formula	space group	system	theory	result	measured
Sc3Hf2N4	C2/m	As_N (next to 3 Hf and 3 Sc), 1 in 12	DFT-LDA	average DOS within approximately ±0.4 eV of the Fermi level 0.342 states/eV per atom	-
MnBiVO5	P-1	-	HSE06 hybrid DFT	theoretical largest energy gap near the Fermi level 3.424 eV; theoretical energy gap between occupied and unoccupied states 3.424 eV; largest local magnetic moment (spin contribution) 4.381 Bohr magnetons	band gap = 1.8 eV (powder, diffuse reflectance)